Calculated properties

Compound, Space group, Case, Theory, Remark, Result, experimental value
Lu3Bi3Al2N, Fmm2, -, PBEsol, without LO-TO splitting, highest Γ-point phonon frequency 696 cm-1, -
α-Ga2O3, R-3c, +2.25% shear strain between [11-20] and [1-100], r2SCAN, -, strong-absorption onset (α = 10 μm⁻¹) 4.825 eV; reflectivity R(λ = 589 nm) 11.01 %; refractive index at 589 nm 1.993; 589 nm extinction coefficient 0.000; refractive index at 193 nm 2.256; 193 nm extinction coefficient 0.302, "Ga2O3 (R-3c): refractive index = 2.01 (film, 269 nm, at 633 nm, spectroscopic ellipsometry)"
PdNb2Te6, -, 2D form, PBEsol, -, vacuum work function 4.6 eV, -
rhombohedral Cs4CdIn2Cl12, R-3m, on the lattice of Cs4CdBi2Cl12, PBEsol, doubtful, harmonic mean of the directional hole effective masses 1.984 mₑ, -
rhombohedral Y4PdCu2Zn, R-3m, -, r2SCAN, -, average volume per atom 21 Å^3/atom, -
Au12In3Sb, Fmm2, -, r2SCAN, -, electronic density of states near the Fermi level (within about 0.4 eV) 0.282 states/eV per atom, -
Sr2CuFeO3S, P4/nmm, -, r2SCAN, -, calculated band gap 0.0 eV, -
rhombohedral Rh3Tl4, R-3m, -, LDA, -, formation energy per atom 0.0 eV/atom, -
orthorhombic Sr4Li3Sn, Pmm2, -, LDA, doubtful: it includes the strain energy of another functional's geometry, formation energy per atom -0.2 eV/atom, -
C8H4P2, P21/c, -, HSE06+D3, -, average volume per atom 15 Å^3/atom, -
orthorhombic hydrogen chloride, Pnma, -, LDA, -, me* 0.87 mₑ, -
orthorhombic Zn7S3Se4, Imm2, +1% biaxial strain in the (001) plane, r2SCAN, -, harmonic mean of the directional hole effective masses 0.377 mₑ; strain energy per atom 1.082 meV atom⁻¹; avg. in-plane stress (+ = tension) 0.854 GPa, -
rhombohedral Pb4Sn4SeTe7, R3m, at 6 GPa, HSE06, -, calculated minimum direct band gap 0.276 eV, -
W3CrO12, I4mm, on the lattice of W3MoO12, r2SCAN, doubtful, 589 nm extinction coefficient 1.162, -
monoclinic VSnNbS6, Cm, -, rev-vdW-DF2, -, average volume per atom 20 Å^3/atom, -
trigonal CsHgTlCl6, P312, "+3% uniaxial strain along [11-20], other dimensions held", mBJ, -, me* 2.31 mₑ, -
monoclinic In3Al2GaN5P, Cm, -, PET-OMat-S (machine-learned potential), without LO-TO splitting, highest Γ-point phonon frequency 642 cm-1, -
orthorhombic PdNi2AgIn2, Cmmm, -, PET-OMat-S (machine-learned potential), -, formation energy per atom -0.1 eV/atom, -
trigonal Ba2CaSe3, P-3m1, -, r2SCAN, -, average volume per atom 33 Å^3/atom, -
orthorhombic InAl3NAs3, Pmm2, -, r2SCAN, -, polycrystalline transverse sound velocity 3.167 km/s; Debye temperature (elastic) 387.1 K, -
monoclinic InPS, C2/m, -, HSE06+D3(BJ), -, me* 0.24 mₑ, -
cubic MnRhTe, F-43m, -, LDA, -, magnetic moment 1.3 μ_B/atom, -
rhombohedral InGa5BSb7, R3m, -, PET-OMAD-S (machine-learned potential), -, wavenumber of the lowest-lying optical phonon at the Brillouin zone centre (negative if imaginary) 18.80 cm-1, -
TiNbNiSi3, Amm2, -, r2SCAN, -, average volume per atom 14 Å^3/atom, -
tetragonal Pb3Cd2S5, I4/mmm, -, vdW-DF2, doubtful: it includes the strain energy of another functional's geometry, formation energy per atom -0.6 eV/atom, -
trigonal TiSnVS6, P-31c, -, LDA, -, magnetic moment 0.1 μ_B/atom, -
rhombohedral SnGeSeTe, R-3m, R-3m order with 38% unlike pairs, revTPSS, "doubtful: the cells may differ in a second way, such as a distortion that only some of them made, so their differences needn't come from the stated change", calculated band gap 0.0 eV, -
Li2MgCl4, Cmmm, on the lattice of Li2MgBr4, rSCAN, -, me* 0.44 mₑ, -
hexagonal La2S2HF, P-6m2, -, PET-MAD-S 1.6+D3(BJ) (machine-learned potential), -, VRH shear modulus G 43.91 GPa; modulus of elasticity (Hill average) 112.0 GPa; C11 167.6 GPa; C12 76.76 GPa; C13 46.36 GPa; C33 106.0 GPa, -
HfNi3Si4, Pm, -, LDA, -, electronic density of states near the Fermi level (within about 0.2 eV) 0.391 states/eV per atom, -
RuRh2Al3, P-3m1, -, r²SCAN+rVV10, -, formation energy per atom -1.1 eV/atom, -
monoclinic Ca2NiI, P21/m, -, HSE06, -, calculated band gap 0.0 eV, -